* trigonal Mg2Hg6S5Se3 (P3m1), -1.2% (11-20) biaxial strain: r²SCAN lattice constant a 4.203 Å, cell parameter along the c axis 27.11 Å, ρ 6.519 g/cm³, ⟨d_NN⟩ 2.541 Å, minimum first-shell distance around Se 2.552 Å, longest Se bond length in the first coordination shell 2.671 Å
* rhombohedral Ga2S2Te (R-3m): r2SCAN+D4 (remark: doubtful: it includes the strain energy of another functional's geometry) E_form -0.49 eV per atom
* monoclinic Cu2CdSiSSe3 (Cm): r²SCAN lattice constant a 8.000 Å, lattice constant b 8.027 Å, cell parameter along the c axis 6.658 Å, ρ 5.172 g/cm³, ⟨d_NN⟩ 2.293 Å, lattice parameter β (conventional cell) 126.3 deg
* orthorhombic ZrTaNb6 (Amm2): MACE-MPA-0 (machine-learned potential) mean atomic volume 18.8 Å3/atom
* Ga3Al5PAs7 (Pm), +1.6% uniaxial strain along [001]: r²SCAN calculated energy band gap 1.44 eV
* monoclinic LuAuSSe (C2/m): HSE calculated smallest direct gap 1.889 eV
* orthorhombic Pb2STe (Pmc21): HSE (remark: doubtful: it relaxed to a cell whose proportions differ from the given one's by over 8%) calculated energy band gap 1.65 eV
* cubic CrAg3Te4 (P-43m): MACE-MPA-0 (machine-learned potential) G_H 3.84 GPa, E_VRH 10.54 GPa, elastic stiffness c11 16.30 GPa, elastic stiffness c12 12.57 GPa, elastic stiffness c44 6.20 GPa, Poisson's ratio from the Hill-averaged bulk and shear moduli 0.373
* triclinic FeGe2F6 (P-1), -2% (001) biaxial strain: r2SCAN+rVV10 magnetic moment 0.44 Bohr magnetons per atom
* orthorhombic HfFe2O (Cmmm), up-up-down magnetic order: AM05 maximum local spin moment 2.446 μB, energy relative to the FM-initialized state 11.33 meV per Fe atom
* orthorhombic TiCoRhSi (Cmmm), at p = 10 GPa: r²SCAN density of states N(E) averaged over approximately E_F ± 0.4 eV 0.584 states/eV per atom
* tetragonal Nb8V (I4/mmm), -0.8% axial strain in the [001] direction: r²SCAN mean atomic volume 17.5 Å3/atom
* triclinic C16H11IO (P1): DFT-LDA (remark: doubtful: it includes the strain energy of another functional's geometry) E_form -0.05 eV per atom
* Ba3In2O6 (I4/mmm): HSE calculated energy band gap 2.10 eV [measured: band gap = 2.8 eV (tetragonal, powder)]
* Li3NbS2Se2 (Cmm2): HSE lattice constant a 8.510 Å, lattice constant b 8.941 Å, cell parameter along the c axis 6.174 Å, ρ 2.374 g/cm³, ⟨d_NN⟩ 2.384 Å
* triclinic FeRh2S4 (P-1): HISS (remark: doubtful: the cell isn't fully relaxed) mean atomic volume 16.5 Å3/atom
* orthorhombic chromium diarsenide (Pnn2), at p = 5 GPa: r²SCAN magnetic moment 0.00 Bohr magnetons per atom
* cubic TlSrF3 (Pm-3m), keeping the TlYbF3 lattice: r²SCAN median energy of optical transitions 8.668 eV
* trigonal Hf3NbC2Si2 (P3m1): GGA-PBEsol reflectance R at λ = 589 nm 46.23 %, n at 589 nm 3.263, n at 193 nm 2.027, k at 193 nm 2.237
* orthorhombic AuZnGa2 (Cmcm), keeping the CuZnGa2 lattice: HISS density of states N(E) averaged over approximately E_F ± 0.2 eV 0.228 states/eV per atom
* orthorhombic Ta11W (Cmmm), +1.5% (001) biaxial strain: GGA-PBEsol mean atomic volume 17.7 Å3/atom
* AgErS2 (R-3m): CHGNet 0.3.0 (machine-learned potential) mean atomic volume 21.4 Å3/atom
* hexagonal scandium monotelluride (P63/mmc), +2% (0001) biaxial strain: HSE density of states N(E) averaged over approximately E_F ± 0.2 eV 0.442 states/eV per atom, ΔE vs. the undeformed cell 5.269 meV atom⁻¹, mean biaxial stress (tension positive) 1.642 GPa
* rhombohedral Cd2SiGeO6 (R-3), ordered, space group R-3, 0% unlike pairs: GGA-PBEsol ΔE relative to the R3 configuration 11.17 meV atom⁻¹